DFT results

Q: What does DFT-PBE give for wurtzite AlN (P63mc) (-1% biaxial strain in the (10-10) plane)?
A: The volume is 10.5 Å³ per atom.
Measurements on unstrained AlN (P63mc) find a volume of 10.43 Å³/atom (diffraction).

Q: What does DFT-PBE give for ZrSn3S8 (R-3m) (+1.5% biaxial strain in the (0001) plane)?
A: The volume is 25.1 Å³ per atom.

Q: What does DFT-PBEsol give for NaY2CuS4 (#63)?
A: The volume is 20.9 Å³ per atom.

Task: estimate the DFT (LDA) result for PbZnSe2 (#187) (external pressure of 0.5 GPa).
Answer: volume 28.3 Å³ per atom

Task: estimate the DFT-r2SCAN result for HfZrTi2O8 (C222) (-2% biaxial strain in the (100) plane).
Answer: volume 12.6 Å³ per atom

Task: estimate the optB88-vdW result for RbLaF4 (#166).
Answer: volume 19.1 Å³ per atom
In the lab, RbLaF4 (Pnma) shows a volume of 16.84 Å³/atom (295 K, diffraction).

Task: estimate the MACE-MPA-0 (machine-learned potential) result for Zn3Al2Ge3N8 (#6).
Answer: volume 12.3 Å³ per atom

Task: estimate the PET-MAD-S 1.6 (machine-learned potential) result for BeHfP2 (#160) (external pressure of 1 GPa).
Answer: volume 19.9 Å³ per atom

Task: estimate the DFT-r2SCAN result for RuGa2 (#70).
Answer: volume 14.0 Å³ per atom

Q: What does r2SCAN+D3(BJ) give for Ga3AlP4 (#115)?
A: The volume is 20.1 Å³ per atom.

Task: estimate the DFT-PBEsol result for In2Al4N3As3 (Cm).
Answer: volume 17.4 Å³ per atom

Q: What does DFT-PBE give for CZTSe (#121) (-1.2% equibiaxial strain in (001))?
A: The volume is 23.7 Å³ per atom.
As measured, unstrained Cu2ZnSnSe4 (I-42m) has a volume of 22.93 Å³/atom (diffraction).

Q: What does DFT (LDA) give for Sr2AsH (P4/mmm) (-2% biaxial strain in the (001) plane)?
A: The volume is 24.0 Å³ per atom.

Task: estimate the MACE-MPA-0 (machine-learned potential) result for cubic zinc telluride.
Answer: volume 29.9 Å³ per atom
Experiment gives it a volume of 28.22 Å³/atom (diffraction).

Q: What does DFT-PBEsol give for Al4SeS3 (Pm) (remark: doubtful)?
A: The volume is 23.5 Å³ per atom.

Task: estimate the DFT-PBE result for CaZnO2 (#156).
Answer: volume 15.1 Å³ per atom